Simulation summary

PBE+U run on Sr3Ni2O5 (space group Immm) finished: density of states within about 0.2 eV of the Fermi level = 0.223 states/eV per atom, spin polarisation near the Fermi level = 7.84 %, largest spin moment on one atom = 1.074 μB
GGA-PBE run on Ni2SrC2 (space group #70) finished: largest spin moment on one atom = 0.000 μB
HSE03 run on ScYSi2O7 (space group #5) finished: theoretical smallest direct gap = 6.509 eV
PET-OMat-S (machine-learned potential) run on GaIn4PAs4 (space group #107), -3% uniaxial deformation along [100] finished: volume = 23 Å³/atom
PBE+D3(BJ) run on PtMoSe4 (space group #187) finished: volume = 20 Å³/atom
GGA-PBEsol run on Fe2CoNiB4 (space group Pm) finished: theoretical band gap = 0.0 eV
PET-MAD-S 1.6 (machine-learned potential) run on PbOs (space group #198) finished: energy of formation = 1.1 eV/atom
GGA-PBE run on Ge2Bi2STe4 (space group Cm) finished: mean distance from the Bi site to its 6 nearest neighbours = 3.113 Å
GGA-PBE run on AlGa4As5 (space group #8), +2% uniaxial deformation along [010] finished: theoretical band gap = 0.3 eV; vs experiment: Al0.2Ga0.8As (alloy, F-43m): band gap = 1.76 eV (film, low temperature, -400 mV bias, photocurrent onset)
PW91 run on rutile molybdenum dioxide (remark: doubtful: it includes the strain energy of another functional's geometry) finished: energy of formation = -1.9 eV/atom; vs experiment: formation enthalpy = -130 kcal/mol, or -1.879 eV/atom (tetragonal, TiO2 type, 298 K)
GGA-PBEsol run on Sc2GeSiO7 (space group #8) finished: bulk modulus = 148 GPa
LDA run on carbon, nanosheet, biaxially strained in plane by -1.2% finished: lowest optical phonon at the zone centre (negative if imaginary) = 828.9 cm⁻¹
GGA-PBEsol run on PbTiO3 (space group Pm-3m), at 8 GPa finished: volume = 12 Å³/atom; vs experiment: PbTiO3 (P4mm) at ambient pressure: volume = 12.62 Å³/atom (298 K, diffraction)
rigid-ion Morse (force field) run on BaSrZr2O6 (space group Pmm2) (remark: doubtful; without LO-TO splitting) finished: top optical phonon = 872 cm-1
CHGNet 0.3.0 (machine-learned potential) run on low cristobalite (silicon dioxide) finished: volume = 16 Å³/atom; vs experiment: volume = 14.27 Å³/atom (diffraction)
LAK run on VTiSi4 (space group #38) (remark: doubtful: it includes the strain energy of another functional's geometry) finished: energy of formation = -0.3 eV/atom
Stillinger-Weber (force field) run on Zn5Hg2CdTe8 (space group #6) finished: volume = 30 Å³/atom
GGA-PBEsol run on zinc-blende CuCl (space group F-43m) finished: shear modulus (Hill average) = 11.36 GPa, Young's modulus (Hill average) = 32.12 GPa, elastic constant C11 = 70.46 GPa, elastic constant C12 = 58.50 GPa, elastic constant C44 = 17.42 GPa; vs experiment: shear modulus = 8.9 GPa, Young's modulus = 24.8 GPa, C11 = 47 GPa (sphalerite, 300 K), C12 = 36.2 GPa (sphalerite, 300 K), C44 = 15.35 GPa (sphalerite)
MACE-MPA-0 (machine-learned potential) run on Al2IrRh (space group #123) finished: bulk modulus = 230 GPa
GGA-PBE run on Ga2YLaO6 (space group #155), at 15 gigapascals (remark: doubtful) finished: hole mass (harmonic mean over directions) = 1.579 m_e
rSCAN run on Sn6Ge3Si (space group #160) finished: theoretical band gap = 0.0 eV
PBEsol+D3(BJ) run on I-gold monobromide (space group #141), ε_biax = -1% in the (110) plane finished: theoretical smallest direct gap = 1.624 eV
GGA-PBE run on MgZnO2 (space group Pmn21), +1.6% biaxial strain in the (001) plane, other dimensions held finished: theoretical band gap = 1.7 eV; vs experiment: MgZnO2 (alloy, P63mc): band gap = 4.5 eV (film)
PBE+D3(BJ) run on Hf4S5Te3 (space group #6), -1.5% uniaxial deformation along [010] finished: density of states within about 0.4 eV of the Fermi level = 0.178 states/eV per atom, energy relative to the unstrained cell = 1.478 meV/atom, uniaxial stress, positive in tension = -1.221 GPa
r²SCAN run on CsCl-type AgLi finished: bulk modulus = 46 GPa
PBE0@PBE run on chalcopyrite silver aluminium selenide, (100) biaxial strain, ε∥ = -4.5%, ε⊥ = 0 finished: theoretical band gap = 3.1 eV; vs experiment: unstrained AgAlSe2 (chalcopyrite, I-42d): band gap = 2.55 eV
GGA-PBE run on TlI-type silver(I) chloride finished: volume = 21 Å³/atom; vs experiment: AgCl (Fm-3m): volume = 21.33 Å³/atom (diffraction)
GGA-PBEsol run on Ga6PAs2Sb3 (space group #156), constrained to the In6PAs2Sb3 lattice (remark: without LO-TO splitting) finished: top optical phonon = 276 cm-1
SCAN run on ZrTiSiGe (space group Pmmm) (remark: doubtful: it includes the strain energy of another functional's geometry) finished: energy of formation = -0.6 eV/atom
SevenNet-0 (machine-learned potential) run on AlSc3Zn2O8 (space group #166) finished: elastic constant C44 = 64.41 GPa, Poisson's ratio (Hill average) = 0.304, longitudinal speed of sound in a polycrystal = 7.505 km/s, transverse speed of sound in a polycrystal = 3.984 km/s, elastic Debye temperature = 585.2 K
PET-MAD-S 1.6 (machine-learned potential) run on WMoSiN (space group Pmm2) finished: energy of formation = -0.1 eV/atom
GLLB-SC run on HfSiO4 (space group P-421m), at 10 GPa finished: hole mass (harmonic mean over directions) = 2.146 m_e